Calculated properties

Crystal  Symmetry  Case  Method  Remark  Result  measured
HfTiS4  No. 7  -  GGA-PBE  -  hole effective mass m_h* harmonically averaged over directions 0.395 m0  -
tetragonal CaTiO3  No. 140  -  GGA-PBEsol  -  density 4.071 g/cm3; mean nearest-neighbour distance 2.037 Å; length of lattice vector a 5.345 Å; cell length c 7.763 Å; ⟨d_NN⟩ (Ca site, 12-fold coordination) 2.710 Å  a = 5.498, c = 7.783 Å (298 K, diffraction); CaTiO3 (perovskite, Pnma): density = 4 g/cm³ (approximate)
GaAl5P3As3  No. 156  -2% biaxial strain in the (0001) plane  DFT-LDA  -  hole effective mass m_h* harmonically averaged over directions 0.300 m0; E_strain 9.893 meV atom⁻¹; average in-plane stress (tensile positive) -3.859 GPa  -
Rb2NiO2  I4/mmm  -  MACE-MPA-0 (machine-learned potential)  -  G_VRH 15.99 GPa; Hill-averaged Young's modulus 40.09 GPa; elastic stiffness constant C11 35.08 GPa; elastic stiffness constant C12 14.42 GPa; elastic stiffness constant C13 17.17 GPa; elastic stiffness constant C33 103.2 GPa  -
BN  No. 187  -  r2SCAN+rVV10  doubtful: the k-points may have missed a band edge, or a crossing of bands  electron effective mass 0.77 m0  -
4H-SiC  P63mc  -  HSEsol  -  calculated minimum direct band gap 4.343 eV  SiC (cubic, F-43m): smallest direct gap = 6.0 eV (300 K)
Cd5SSe2Te2  No. 44  -  GGA-PBEsol  -  calculated minimum direct band gap 0.419 eV  -
LiTaO3  R-3c  -1% uniaxial strain along [0001]  GGA-PBEsol  -  average lateral strain 0.292 %  -